Calculated properties

[TM] iridium silicide Ir2Si (space group Fm-3m, No. 225): volume per atom = 15 Å3/atom
[DFT-PBEsol] Ruddlesden-Popper Sr2MnO4, (100) biaxial strain, ε = +1.2% (remark: not the ground state): volume per atom = 13 Å3/atom [measured: unstrained Sr2MnO4 (I4/mmm): volume = 12.80 Å³/atom (diffraction)]
[HISS] intermetallic TaIrCoAl (space group R3m, No. 160): volume per atom = 14 Å3/atom
[DFT-PBEsol] lanthanum copper silver germanide La2CuAgGe2 (space group P-6m2, No. 187): volume per atom = 22 Å3/atom
[DFT-HSE06] zirconium tungsten aluminum carbide ZrWAlC (space group P-3m1, No. 164): volume per atom = 15 Å3/atom
[DFT-r2SCAN] Ca2SiSe4 (space group Ama2, No. 40): volume per atom = 26 Å3/atom
[DFT-HSE06] Ca2Au2AsSb (space group P3m1): volume per atom = 24 Å3/atom
[DFT-r2SCAN] rubidium platinum telluride Rb2Pt3Te4 (space group Fmmm, No. 69): volume per atom = 33 Å3/atom
[DFT (LDA)] zirconium trisulfide (ZrS3) (space group P2_1/m, No. 11), +1.5% strain applied along the [010] axis: volume per atom = 20 Å3/atom
[DFT-r2SCAN] intermetallic Mo2Al3 (space group C2/m, No. 12): volume per atom = 15 Å3/atom
[rigid-ion Morse (force field)] rutile germania, +1.6% strain applied along the [110] axis: volume per atom = 9 Å3/atom [measured: unstrained GeO2 (P42/mnm): volume = 9.22 Å³/atom (diffraction)]
[BEEF-vdW] silver tin gallium fluoride AgSnGaF6 (space group P3, No. 143): volume per atom = 16 Å3/atom
[r²SCAN+D3(BJ)] orthorhombic Sb2Se3 (space group Pnma): volume per atom = 28 Å3/atom [measured: volume = 27.09 Å³/atom (diffraction)]
[r²SCAN+rVV10] NaZrAsO5 (space group C2/c, No. 15): volume per atom = 13 Å3/atom
[r²SCAN-L] chromium diarsenide (CrAs2) (space group P6_3/mmc, No. 194): volume per atom = 17 Å3/atom
[PET-OMat-S (machine-learned potential)] CuPt (space group P4/nmm): volume per atom = 14 Å3/atom
[DFT-r2SCAN] tantalum digermanide (TaGe2) (space group P6_222, No. 180): volume per atom = 16 Å3/atom [measured: volume = 15.79 Å³/atom (diffraction)]
[DFT-PBEsol] ZrSi2C3 (space group Imm2, No. 44), (100) biaxial strain, ε = -2.4%: volume per atom = 12 Å3/atom
[SevenNet-l3i5 (machine-learned potential)] monoclinic Ba2BiSbO6: volume per atom = 16 Å3/atom [measured: volume = 15.54 Å³/atom (diffraction)]
[DFT-PBEsol] Mg5Ti3 (space group I4/mmm): volume per atom = 19 Å3/atom
[DFT-r2SCAN] Cu3VS3Se (space group R3m, No. 160), -0.75% strain applied along the [11-20] axis: volume per atom = 20 Å3/atom
[DFT-r2SCAN] scandium molybdenum nitride ScMoN3 (space group Pmc2_1, No. 26): volume per atom = 12 Å3/atom
[r²SCAN+SOC] intermetallic V3Ag4 (space group P6/mmm, No. 191): volume per atom = 15 Å3/atom
[DFT-PBEsol] intermetallic Ru2Ga3 (space group I4/mmm, No. 139), +1.5% strain applied along the [100] axis: volume per atom = 14 Å3/atom
[DFT-HSE06] SrHSI (space group P6_3mc, No. 186): volume per atom = 31 Å3/atom
[HISS] Pb6SSe5 (space group C2/m, No. 12), (100) biaxial strain, ε = -1%: volume per atom = 28 Å3/atom
[DFT-r2SCAN] GdAu2Si2 (space group I4/mmm): volume per atom = 19 Å3/atom [measured: volume = 18.30 Å³/atom (diffraction)]
[DFT (LDA)] magnesium cadmium zinc sulfide Mg2CdZn2S5 (space group I-4m2, No. 119): volume per atom = 21 Å3/atom
[GAM] YFe2Si2 (space group Fmmm): volume per atom = 14 Å3/atom
[DFT-r2SCAN] yttrium aluminum nitride YAlN2 (space group P3m1, No. 156), -3% strain applied along the [1-100] axis: volume per atom = 14 Å3/atom
[DFT (LDA)] In3GaN2Sb2 (space group C2/m, No. 12): volume per atom = 19 Å3/atom
[DFT-PBEsol] Ba4O3 (space group P-43m): volume per atom = 31 Å3/atom